[MACE-MPA-0+D3(BJ) (machine-learned potential)] In2SeS (#6), -3% uniaxial deformation along [100]: volume = 28.1 A^3/atom
[PBE+D3(BJ)] CuAu-ordered InGaP2 (P-4m2): volume = 22.8 A^3/atom
[PBE+U] Li2CrMn2O7 (P-1): volume = 10.4 A^3/atom
[PET-OMAD-S (machine-learned potential)] Na2KS3 (#38): volume = 24.7 A^3/atom
[DFT-PBEsol] Ni20B6Sn3 (#225), -1.5% uniaxial deformation along [111]: volume = 10.1 A^3/atom [measured: unstrained Ni20B6Sn3 (Fm-3m): volume = 10.26 Å³/atom (diffraction)]
[DFT-PBEsol] HfRuSe4 (#123): volume = 20.1 A^3/atom
[PBE+D3(BJ)] WSSe (R3m): volume = 18.5 A^3/atom
[MACE-MPA-0 (machine-learned potential)] rock-salt CdTe (Fm-3m): volume = 29.0 A^3/atom [measured: CdTe (F-43m): volume = 34.01 Å³/atom (diffraction)]
[SevenNet-l3i5+D3(BJ) (machine-learned potential)] HfF2I2 (#65), +0.8% uniaxial deformation along [100]: volume = 31.4 A^3/atom
[MACE-MPA-0 (machine-learned potential)] Y2ZrO5 (#62): volume = 14.8 A^3/atom
[rigid-ion Morse (force field)] ZrGeSiO6 (#3): volume = 19.0 A^3/atom
[MACE-MPA-0 (machine-learned potential)] Mn3O4 (I41/amd), -1.5% uniaxial strain along [001] (remark: not the ground state): volume = 11.9 A^3/atom [measured: unstrained Mn3O4 (I41/amd): volume = 11.21 Å³/atom (diffraction)]
[PBEsol+D3(BJ)] rutile GeO2 (P42/mnm), +1% uniaxial strain along [100]: volume = 9.4 A^3/atom [measured: unstrained GeO2 (P42/mnm): volume = 9.21 Å³/atom (diffraction)]
[PET-OMat-S (machine-learned potential)] quartz (SiO2) (#152), -0.5% (0001) biaxial strain: volume = 13.2 A^3/atom [measured: unstrained SiO2 (P3221): volume = 12.58 Å³/atom (298 K, diffraction)]
[MACE-MPA-0 (machine-learned potential)] Hf2CoPt3Si4 (#21): volume = 15.1 A^3/atom
[DFT-PBEsol] PtNi3Ge4 (Pm): volume = 13.9 A^3/atom
[PBE+D3(BJ)] Sb2S3 (R-3m): volume = 23.7 A^3/atom [measured: Sb2S3 (Pnma): volume = 24.36 Å³/atom (diffraction)]
[DFT (r2SCAN)] InBPSb (#160): volume = 21.9 A^3/atom
[DFT-PBEsol] wurtzite ZnS, initialized in the wurtzite phase: volume = 19.2 A^3/atom [measured: volume = 19.81 Å³/atom (diffraction)]
[LAK] Cd2SeTe (#156): volume = 33.9 A^3/atom
[MACE-MPA-0 (machine-learned potential)] Zn6S3Se2Te (P3m1): volume = 22.8 A^3/atom
[DFT (LDA)] Hf3CN2 (P-3m1), -2% uniaxial strain along [0001]: volume = 11.3 A^3/atom
[PET-OMat-S (machine-learned potential)] LuAgS2 (I41/amd), +0.8% biaxial strain in the (100) plane: volume = 21.6 A^3/atom
[DFT-PBE] fcc Ag: volume = 17.8 A^3/atom [measured: volume = 17.05 Å³/atom (293 K, diffraction)]
[CHGNet 0.3.0+D3(BJ) (machine-learned potential)] LaYTaNbO8 (#3): volume = 13.1 A^3/atom
[DFT-PBEsol] CuAlTe2 (#122), +2.4% uniaxial deformation along [110]: volume = 27.4 A^3/atom
[DFT-PBEsol] W4Mo3 (Fmm2), +1% uniaxial strain along [010]: volume = 15.6 A^3/atom
[DFT-PBE] HfSiO4 (#65), +1.5% uniaxial deformation along [001]: volume = 10.4 A^3/atom [measured: unstrained HfSiO4 (I41/amd): volume = 10.73 Å³/atom (diffraction)]
[PET-OMAD-S (machine-learned potential)] anti-CdI2-type Ti2O, -4.5% (0001) biaxial strain: volume = 11.3 A^3/atom
[PBE+U] CoPbGe2O7 (Cmcm): volume = 14.7 A^3/atom
[MACE-MPA-0 (machine-learned potential)] InY2AlN4 (P-4m2): volume = 15.0 A^3/atom
[DFT-PBE] PbLa2Cu2O6 (#139): volume = 14.0 A^3/atom